NaRhTe2 (P-3m1) by PET-OMat-S (machine-learned potential) → lowest zone-center optical phonon frequency (negative if imaginary) 104.0 cm⁻¹
ordered AlP0.5Sb0.5 (P3m1, no. 156), +1.5% uniaxial strain along [11-20] by DFT-r2SCAN → strain energy Es 1.784 meV per atom, uniaxial stress σ (positive in tension) 1.533 GPa
YW2Si2C (P4/mmm, no. 123) by SCAN+rVV10 → V/N 15.4 Å^3/atom
NaAg3TiSe4 (P-43m, no. 215) by DFT-r2SCAN → a 6.240 Å, density 4.855 g cm⁻³, average nearest-neighbor distance ⟨dNN⟩ 2.565 Å
Hf4RhIn (P4/mmm, no. 123), +2.4% biaxial strain in the (001) plane by DFT-HSE06 → mean density of states in a window of roughly ±0.2 eV centred on EF 0.482 states/eV per atom, average in-plane stress (σxx + σyy)/2 (tensile > 0) 3.042 GPa
ZrScRh10 (C2/m), -1.5% uniaxial strain along [100] by DFT-HSE06 → mean density of states in a window of roughly ±0.4 eV centred on EF 0.753 states/eV per atom, strain energy Es 2.325 meV per atom, uniaxial stress σ (positive in tension) -3.317 GPa
WMoRuPt (Pmmm, no. 47) by optPBE-vdW → heat of formation -0.17 eV per atom
ZnPbF6 (R-3) by DFT-PBEsol → V/N 14.3 Å^3/atom [observed: volume 13.86 Å³/atom (diffraction)]
Ba3SrGa4Si4 (P-6m2) by GAM → V/N 27.0 Å^3/atom
BaYTe2F (P4/mmm) by DFT-HSE06 → electron effective mass m* 0.27 m₀
MgAuIn (F-43m, no. 216) by PET-OMAD-S (machine-learned potential) → heat of formation -0.39 eV per atom
Zr4AgCu (P4/mmm, no. 123) by DFT-HSE06 → mean density of states in a window of roughly ±0.2 eV centred on EF 0.479 states/eV per atom